formula, symmetry, system, theory, remark, result, measured
monoclinic Cd6Te3SSe2, "Cm, #8", -, DFT (r2SCAN), -, "hole eff. mass (directional harmonic avg.) 0.266 mₑ; E_mix (ref. Cd3S2Se and Cd3Te2Se, both Cm) 6.865 meV/atom", -
trigonal LiAg2, "P-3m1, #164", "In substituting for Ag, substituted fraction x = 1/18", PET-OMat-S (machine-learned potential), -, ΔE_sub -0.26 eV, -
cubic calcium hexaboride (CaB6), "Pm-3m, #221", "(110) slab, 8.8-Å-thick slab", DFT (r2SCAN), -, mean distance to the closest neighbouring atom 1.851 Å; film thickness (nucleus to nucleus) 7.560 Å; minimum interatomic distance 1.636 Å, -
rhombohedral CdSnS3, "R3m, #160", "nanosheet, 3L", PBE+D3, doubtful, workfunction 6.67 eV, -
rhombohedral Ca2Pd3Ge, "R-3m, #166", -, DFT-PBEsol, -, unit-cell parameter a 5.567 Å; c-axis lattice parameter 12.24 Å, "a = 5.619, c = 12.167 Å (single crystal, single-crystal X-ray diffraction)"
tetragonal silver indium selenide (AgInSe2), "P4/nmm, #129", "(100) slab, 5.9-Å-thick slab", DFT-PBEsol, -, workfunction 4.80 eV, -
Hf2ZrSe3Te3, P3m1, "neutral Zr vacancy, 36-atom cell, from the pure elements", DFT (r2SCAN), doubtful: it includes the strain energy of another functional's geometry, energy of formation 5.19 eV, -
Ba2YInSe5, Cmc21, -, DFT (r2SCAN), -, computed band-gap energy 1.62 eV, "band gap 2.31 eV (powder, diffuse reflectance)"